First-principles data

| crystal | space group | experiment | theory | remark | optical refractive index | birefringence Δn |
|---|---|---|---|---|---|---|
| chalcopyrite CdGeP2 | I-42d | refractive index = 3.15 (chalcopyrite, at 10600 nm), size of the birefringence = 0.0135 (at 2100 nm, optically positive, prism) | revPBE+D3 | of the electrons alone, at long wavelengths | 3.44 | 0.0201 |